Gd3ReO7 (Cmcm): theory against experiment

### Volume
| source | value | notes |
|---|---|---|
| r2SCAN | 13.22 Å³/atom | calculated |
| PBE+U | 13.81 Å³/atom | calculated |
| measured | 13.27 Å³/atom | diffraction |